Simulation summary

Formula; Symmetry; Case; observed; Functional; Remark; Result
ZrNbRu2Co2; Imm2, No. 44; -; -; PBEsol; -; volume per atom 14 Å3/atom
Ce2PdIn8; P4/mmm, No. 123; +1.5% axial strain in the [100] direction; unstrained Ce2PdIn8 (tetragonal Ho2CoGa8-type, P4/mmm): a = 4.695, c = 12.2 Å (X-ray powder diffraction); PBEsol; -; "unit-cell parameter c 11.97 Å; theoretical density 8.262 g/cm³; average nearest-neighbor distance 3.017 Å; shortest In nearest-neighbour distance 2.762 Å; maximum distance from In to its first-shell neighbors 3.310 Å; average transverse strain -0.357 %"
Na2Pt3O4; Immm, No. 71; -; -; LDA; -; volume per atom 12 Å3/atom
SnS; P6_3mc, No. 186; at 1.5 gigapascals; -; RPA@r2SCAN; doubtful: it includes the strain energy of another functional's geometry; enthalpy referenced to the rock salt (B1) polymorph 226.8 meV per atom